Computed values

PET-MAD-S 1.6 (machine-learned potential) run on Pb2SSe(110) surface [P4/mmm, tetragonal], 12.0 Å thick film finished: E_surf = 0.17 J m-2
rev-vdW-DF2 run on ZrSe3 [P21/m, monoclinic], 2D sheet, 2-layer finished: electron affinity (EA) = 5.28 eV
PBEsol run on cubic Si3N4 finished: lattice constant a = 7.746 Å; vs expt.: a = 7.8 Å (γ, powder, X-ray diffraction)
HSE06@PBE run on CdCl2 [R-3m, rhombohedral], 2D sheet, 4-layer finished: ionization potential = 8.91 eV
SevenNet-l3i5+D3(BJ) (machine-learned potential) run on InGaAsSb(100) surface [Pmm2, orthorhombic], 10.9 Å thick film finished: E_surf = 0.56 J m-2
HSE06@PBE run on ZnP2O6 [C2/c, monoclinic] finished: computed minimum direct band gap = 6.570 eV
PBEsol run on In2NP(11-20) surface [R3m, rhombohedral], 7.6 Å thick film finished: E_surf = 0.57 J m-2
rigid-ion Morse (force field) run on Mg4ZnO5 [Immm] finished: lowest optical phonon frequency at Γ (imaginary shown as negative) = 158.8 cm^-1
LDA run on Cr3MnGaAl [P4mm] finished: computed bandgap energy = 0.00 eV
PBE run on layered perovskite Sr2VO4(001) surface, 12.8 Å thick film finished: magnetization M = 0.11 μ_B/atom
PBEsol run on CsSrGa4H4 [P2/m, monoclinic] finished: electronic DOS in a window of about ±0.4 eV centered on the Fermi energy = 0.179 states/eV per atom
PBE run on zinc-blende GaSb(110) surface [F-43m, cubic], 6.6 Å thick film finished: electron affinity (EA) = 4.47 eV; vs expt.: electron affinity 4.06 eV (single crystal, (110) face, photoelectric threshold minus gap)
LDA run on TiMoN2 [P-3m1, trigonal], neutral point defect V_Mo, 36-atom cell, chemical potentials of the pure elements finished: energy of formation = 2.87 eV
PET-OMat-S (machine-learned potential) run on MgVPBr [P4/mmm, tetragonal], neutral point defect v_P, 32-atom cell, chemical potentials of the pure elements finished: energy of formation = 2.22 eV
PBE+D3(BJ) run on SnSeTe [P3m1, trigonal] finished: lattice constant a = 4.132 Å, lattice constant c = 5.496 Å, theoretical density = 6.648 g/cc, average nearest-neighbor distance = 2.899 Å, mean interlayer distance = 5.496 Å
PBE run on Pd2AuAg [P2/m, monoclinic], point defect Pt_Pd (next to 2 Ag, 4 Au and 6 Pd), 1/16 substitution finished: electronic DOS in a window of about ±0.4 eV centered on the Fermi energy = 0.553 states/eV per atom
r2SCAN+D3(BJ)-ATM run on BaScO2I(100) surface [Cmcm, orthorhombic], 12.1 Å thick film finished: ionization potential = 6.28 eV
r2SCAN run on MgTe [P6422, hexagonal], neutral point defect V_Mg, 24-atom supercell, Mg-rich conditions finished: energy of formation = 3.78 eV
r2SCAN run on ScAlO3 [Imma, orthorhombic] finished: atomic volume = 9.5 Å^3/atom; vs expt.: ScAlO3 (Pnma): volume 9.30 Å³/atom (293 K, diffraction)
HSE06@PBE run on Al5GaAs6(10-10) surface [P31m, trigonal], 12.1 Å thick film finished: electron affinity (EA) = 3.74 eV
PBEsol run on ZrPtSi2 [Pmc21, orthorhombic] (remark: without LO-TO splitting) finished: highest phonon wavenumber at q = 0 (without LO–TO splitting) = 364 cm^-1
MACE-MPA-0 (machine-learned potential) run on HfTaCN [P1, triclinic], neutral point defect V_C (next to 1 Hf and 5 Ta), 24-atom cell, chemical potentials of the pure elements finished: energy of formation = 1.17 eV
LDA run on BN [Fmm2, orthorhombic], 2D sheet, 2-layer finished: electron affinity (EA) = 2.07 eV; vs expt.: BN (cubic, F-43m): electron affinity -0.3 eV
PBE+D3 run on InGaPSb [R3m, rhombohedral] finished: atomic volume = 27.8 Å^3/atom
LDA run on VCoSi [Pnma], (010) surface, 5.3 Å film finished: E_vac − E_F = 4.97 eV
SCAN run on MgC2(001) surface [I4/mmm, tetragonal], 8.4 Å thick film (remark: doubtful: it includes the strain energy of another functional's geometry) finished: E_surf = 1.12 J m-2
PBE+U+D3 run on LaCuOSe(100) surface [P4/nmm, tetragonal], 6.0 Å thick film finished: ionization potential = 3.37 eV
r2SCAN+D3(BJ) run on β-BaZn2As2 [I4/mmm] finished: computed bandgap energy = 0.00 eV; vs expt.: band gap 0.23 eV (tetragonal ThCr2Si2-type (beta), ceramic, four-probe dc conductivity)
PBE run on SnSi3CGe3(010) surface [Cm, monoclinic], 3.8 Å thick film finished: ionization potential = 4.90 eV
r2SCAN+rVV10 run on 1T-SnSe2, neutral point defect Sn_Se, 27-atom supercell, Se-rich conditions (remark: doubtful: it includes the strain energy of another functional's geometry) finished: energy of formation = 3.64 eV
r2SCAN+SOC run on B2 NiGa [Pm-3m, cubic], neutral point defect V_Ni, supercell of 32 atoms finished: electronic DOS in a window of about ±0.4 eV centered on the Fermi energy = 0.436 states/eV per atom
PBE run on Sn3GeO8 [Cmmm, orthorhombic], neutral point defect V_O (site 3 of 3), 24-atom cell, chemical potentials of the pure elements finished: energy of formation = 3.42 eV